Calculated properties

| Crystal | Symmetry | System | Theory | Result | experiment |
|---|---|---|---|---|---|
| Ga4Mn | Im-3m | - | rSCAN | largest on-site spin moment 1.854 μ_B | ordered moment 0.8 μB (for Mn, at 1.5 K, by neutron powder diffraction, on a polycrystal) |
| vanadium(IV) oxide(B) | C2/m | (100) in-plane biaxial strain of +2%, no out-of-plane cell relaxation | HSE06 hybrid DFT | largest on-site spin moment 0.842 μ_B | - |
| CsGeVO4 | Pnma | - | r2SCAN meta-GGA | largest on-site spin moment 1.810 μ_B | - |
| samarium sesquisulfide (Sm2S3) | Pnma | - | HSEsol | largest on-site spin moment 5.040 μ_B | - |
| YS2VO8 | Aem2 | - | r2SCAN meta-GGA | largest on-site spin moment 0.000 μ_B | - |
| Ga7V2Cs4 | R-3m | - | GGA-PBE | largest on-site spin moment 2.570 μ_B | - |
| Fe5SbO8 | C2 | - | r2SCAN meta-GGA | largest on-site spin moment 3.820 μ_B | - |
| AlCrZn3O6 | R3m | - | r2SCAN meta-GGA | largest on-site spin moment 2.970 μ_B | - |
| TiHfMn2O6 | R3 | (0001) plane strained biaxially by +0.5% | DFT-LDA | largest on-site spin moment 4.068 μ_B; ΔE vs. the undeformed cell 0.377 meV/atom; half-trace of the in-plane stress tensor (compression negative) 1.403 GPa | - |
| FeCr2O4 | Fd-3m | - | r2SCAN+rVV10 | largest on-site spin moment 3.219 μ_B | - |
| Ag4EuC4 | P42/n | - | PBE+U | largest on-site spin moment 6.740 μ_B | - |
| MnBaSb2 | I4/mmm | (001) plane strained biaxially by -0.5% | GGA-PBE | largest on-site spin moment 3.771 μ_B; ΔE vs. the undeformed cell 0.367 meV/atom; half-trace of the in-plane stress tensor (compression negative) -0.393 GPa | MnBaSb2 (I4/mmm): ordered moment 3.95 μB (for Mn, at 4 K, by neutron diffraction, on a single crystal) |
| V3CoBaO10 | P-1 | - | r2SCAN meta-GGA | largest on-site spin moment 2.880 μ_B | - |
| NaMo2O4 | I41/amd | - | WC | largest on-site spin moment 1.289 μ_B | - |
| VLi3Rb2O4 | Ibam | - | PBE+U | largest on-site spin moment 1.820 μ_B | - |
| FeTl2F5 | C2/c | - | PBE+U | largest on-site spin moment 4.410 μ_B | - |
| V3Sr2Ba2O10 | Fmm2 | - | r2SCAN meta-GGA | largest on-site spin moment 1.080 μ_B | - |
| VNiMnO4 | Cmcm | - | PBE+U | largest on-site spin moment 4.590 μ_B | - |
| MnZnS2 | Cm | -1% biaxial strain in the (010) plane | HSE06 hybrid DFT | largest on-site spin moment 4.339 μ_B | - |
| NiBrI | R3m | (0001) plane strained biaxially by +4.5% | rev-vdW-DF2 | largest on-site spin moment 1.249 μ_B; ΔE vs. the undeformed cell 27.38 meV/atom; half-trace of the in-plane stress tensor (compression negative) 3.650 GPa | - |
| FeCaSi2O6 | C2/c | -0.75% uniaxial strain parallel to [001] | r2SCAN meta-GGA | largest on-site spin moment 3.679 μ_B; ΔE vs. the undeformed cell 0.186 meV/atom; tension-positive uniaxial stress -1.217 GPa | - |
| CdAu2Gd2 | P4/mbm | - | PBE+U | largest on-site spin moment 7.000 μ_B | - |
| VTi3O8 | Cmmm | (100) in-plane biaxial strain of +2.4%, no out-of-plane cell relaxation | GGA-PBEsol | largest on-site spin moment 0.852 μ_B; ΔE vs. the undeformed cell 20.91 meV/atom; half-trace of the in-plane stress tensor (compression negative) 13.35 GPa | - |
| FeBi6Ti4O18 | Fmm2 | - | r2SCAN meta-GGA | largest on-site spin moment 3.680 μ_B | - |